First-principles data

r²SCAN+D3(BJ) run on STe2 (No. 69) finished: volume = 29.2 Å³/atom
SevenNet-l3i5 (machine-learned potential) run on Ca3TaO4 (No. 13) finished: volume = 13.0 Å³/atom
r2SCAN meta-GGA run on RbSrBi (No. 129) finished: volume = 48.1 Å³/atom
PET-OMat-S (machine-learned potential) run on Cu5AgSi (No. 123) finished: volume = 13.7 Å³/atom
PET-OMat-S (machine-learned potential) run on VSb4 (No. 15) finished: volume = 27.3 Å³/atom
HSE06 hybrid DFT run on SnSTe (No. 24), -3% [100] uniaxial strain finished: volume = 35.3 Å³/atom
optB88-vdW run on ordered Ba0.25Sr0.75O (No. 221), biaxially strained by +1% in the (001) plane finished: volume = 18.8 Å³/atom
HSE06+D3 run on GeF4 (No. 217), at p = 4 GPa finished: volume = 13.1 Å³/atom [measured: GeF4 (I-43m) at ambient pressure: volume 16.50 Å³/atom (diffraction)]
PBEsol+U run on La2Si2O7 (C2/m) finished: volume = 14.6 Å³/atom [measured: La2Si2O7 (P-1): volume 13.17 Å³/atom (diffraction)]
DFT-LDA run on CdHg2Zn2Se5 (No. 119) finished: volume = 25.3 Å³/atom
r²SCAN+rVV10 run on Mo2IrNi (No. 123) finished: volume = 13.8 Å³/atom
DFT-LDA run on Ca3InO (No. 221) finished: volume = 21.6 Å³/atom
r2SCAN meta-GGA run on B1 PbSe, -2.4% [111] uniaxial strain finished: volume = 29.2 Å³/atom [measured: unstrained PbSe (Fm-3m): volume 28.71 Å³/atom (diffraction)]
AM05 run on TiTa2Al4 (No. 139) finished: volume = 16.8 Å³/atom
HSE06 hybrid DFT run on Y2ZnAl (Immm) finished: volume = 23.3 Å³/atom
DFT (PBEsol) run on AlInGaBSbAs3 (No. 6) finished: volume = 22.8 Å³/atom
r2SCAN meta-GGA run on NaScS2 (P-3m1) finished: volume = 20.4 Å³/atom
r2SCAN meta-GGA run on PdAuZn (No. 107), biaxially strained by +1.5% in the (001) plane finished: volume = 15.2 Å³/atom
SOGGA run on RuCuP (F-43m) finished: volume = 13.1 Å³/atom
MACE-MPA-0 (machine-learned potential) run on SnSi6C (P-42m) finished: volume = 18.8 Å³/atom
vdW-DF3-opt1 run on Sr2SSe (R3m) finished: volume = 28.3 Å³/atom
r²SCANh+SOC run on Pb3MgSe2Te2 (No. 160) finished: volume = 30.2 Å³/atom
r2SCAN meta-GGA run on Ca2ScTaO6 (No. 123) finished: volume = 12.9 Å³/atom
r2SCAN meta-GGA run on SrPtWO6 (No. 149) finished: volume = 14.1 Å³/atom
HSE06 hybrid DFT run on AuGaSe2 (No. 166) finished: volume = 23.8 Å³/atom
r2SCAN meta-GGA run on TiNb2Cr (No. 123) finished: volume = 16.1 Å³/atom
GFN1-xTB (tight binding) run on SC16 GaAs (Pa-3) finished: volume = 22.1 Å³/atom [measured: GaAs (F-43m): volume 22.59 Å³/atom (diffraction)]
r²SCAN+rVV10 run on ordered Hf0.75Zr0.25N (No. 47) finished: volume = 11.6 Å³/atom
MACE-MPA-0 (machine-learned potential) run on Li2Si (No. 166) finished: volume = 17.0 Å³/atom
PET-OMat-S (machine-learned potential) run on Cd4MnSe2Te3 (No. 44) (remark: not the ground state) finished: volume = 32.8 Å³/atom
HSE06+D3(BJ) run on ZnCdAl2Br8 (P1) finished: volume = 29.6 Å³/atom
r²SCAN+SOC run on Zr2S (No. 194), -1.5% [0001] uniaxial strain finished: volume = 20.3 Å³/atom